According to r²SCAN, Al2SeSi in I-42d has an average ε∞ of 8.938 and a mean long-wavelength refractive index of 2.990. At the PBEsol level, Ga2Al2B2Sb3P3 in C2 shows a bulk modulus B0 of 81 GPa. According to r²SCAN, Rh7V in Fm-3m has a theoretical electronic band gap of 0.00 eV. According to HSE06, O6TiY2Zn in R-3 has a theoretical electronic band gap of 4.96 eV. At the PBEsol level, Ba3SeTe2 in Immm shows an aggregate shear-wave velocity VS of 1.919 km s⁻¹ and a θD from elastic constants of 186.5 K. At the SCAN+rVV10 level, Ba2HgIn in Fm-3m shows a theoretical electronic band gap of 0.00 eV. According to PBEsol, ordered Cd0.2Zn0.8Te in Imm2 (remark: doubtful) has a static dielectric constant ε0 of 11.7. According to r²SCAN, CdHgTe6Zn4 in P3m1 has a lowest optical phonon frequency at Γ (imaginary shown as negative) of 18.42 cm^-1. At the PET-OMat-S (machine-learned potential) level, Au3Nb in P4/nmm shows a lowest optical phonon frequency at Γ (imaginary shown as negative) of 42.88 cm^-1. At the HSE06 level, In2PdZn3Zr2 in P-4m2 shows a density of states within about 0.2 eV of the Fermi energy of 0.334 states/eV per atom. According to r²SCAN, ordered Mg0.5Cd0.5Te in P-4m2 (under 0.5 GPa pressure) has a cell volume per atom of 34.0 A^3/atom. According to r²SCAN, ordered Sn0.5Si0.125Ge0.375 in Pmm2 (sheared by +6.75% between the [001] and [100] axes) has a density of states within about 0.2 eV of the Fermi energy of 0.086 states/eV per atom, an energy relative to the unstrained structure of 15.61 meV atom⁻¹ and a σ_shear of 2.632 GPa. According to HSE06, ordered Mg0.2Cd0.8Se in R3m (+1.2% (0001) biaxial strain) has an out-of-plane strain normal to (0001) of -0.978 %. At the BEEF-vdW level, Hf2O8PbSi in Cmm2 shows a θD from elastic constants of 491.2 K. At the PBEsol level, rock salt HfN (+1.2% [111] uniaxial strain) shows a cell volume per atom of 11.4 A^3/atom. Experiment gives unstrained HfN (Fm-3m) a volume of 11.53 Å³/atom (diffraction). At the r2SCAN+SOC level, HgSnSr in P6_3mc (+1% [0001] uniaxial strain) shows a cell volume per atom of 29.3 A^3/atom. According to PBEsol, GaMg6Zn in I4/mmm has a ΔHf of -0.04 eV atom⁻¹. At the r²SCAN level, F6KRhSr in P312 (+1.5% (11-20) biaxial strain) shows an out-of-plane strain normal to (11-20) of -1.817 %. At the PBEsol level, Ag2PSr in I-4m2 shows an out-of-plane (c-axis) ρλ product of 15.46 10⁻¹⁶ Ω m². According to r²SCAN, Hg7S3Te4 in Imm2 (remark: without LO-TO splitting) has a highest-frequency Γ mode without LO–TO splitting of 255 cm^-1. According to PET-OMAD-S (machine-learned potential), HgTe in P3_221 (-2% (11-20) biaxial strain) has an energy relative to the unstrained structure of 4.323 meV atom⁻¹ and an average in-plane stress (σxx + σyy)/2 (tensile > 0) of -1.148 GPa. According to SevenNet-l3i5 (machine-learned potential), Ta3TeS in Cmcm (remark: doubtful: it includes the strain energy of another functional's geometry) has an enthalpy of mixing ΔH_mix from the I4/mmm end members Ta3Te2 and Ta3S2 of -14.51 meV atom⁻¹. At the mBEEF level, Se3Sr2 in I4_1md (under 3 GPa pressure) shows a theoretical electronic band gap of 0.89 eV. At the PET-OMAD-S (machine-learned potential) level, Rb2CsKAg4Te4 in C2/m shows a cell volume per atom of 33.7 A^3/atom.